{"formula": "rock-salt tin telluride", "xc": "DFT (PBEsol)", "V/N [Å³/atom]": 31.1, "experiment": "volume = 31.11 Å³/atom (diffraction)"}
{"formula": "LuBi2O4Cl", "sg": "P4/mmm", "xc": "r2SCAN meta-GGA", "V/N [Å³/atom]": 16.4, "experiment": "volume = 16.18 Å³/atom (diffraction)"}
{"formula": "TaMo2", "sg": "Fmmm", "xc": "EAM (force field)", "V/N [Å³/atom]": 16.3}
{"formula": "zirconium monotelluride", "sg": "P-6m2", "xc": "DFT (PBEsol)", "V/N [Å³/atom]": 23.3, "experiment": "volume = 23.68 Å³/atom (diffraction)"}
{"formula": "O3-lithium cobalt oxide", "case": "at a pressure of 10 GPa", "xc": "r2SCAN meta-GGA", "V/N [Å³/atom]": 7.6, "experiment": "LiCoO2 (R-3m) at ambient pressure: volume = 8.04 Å³/atom (298 K, diffraction)"}
{"formula": "GaAl3P2As2", "sg": "P-4m2", "xc": "DFT (PBEsol)", "V/N [Å³/atom]": 21.6}
{"formula": "γ-copper(I) bromide", "case": "at a pressure of 1.5 GPa", "xc": "GFN1-xTB (tight binding)", "V/N [Å³/atom]": 23.8, "experiment": "CuBr (F-43m) at ambient pressure: volume = 23.09 Å³/atom (diffraction)"}
{"formula": "GaBAs2", "sg": "I-42d", "xc": "DFT-LDA", "V/N [Å³/atom]": 17.2}